Computed values

Ba2BiTaO6 (space group P4/mmm, #123), at 5 GPa by PBEsol → volume 15.1 Å3/atom
defect chalcopyrite CdAl2S4 by PBE → volume 23.3 Å3/atom; vs experiment: volume 22.82 Å³/atom (diffraction)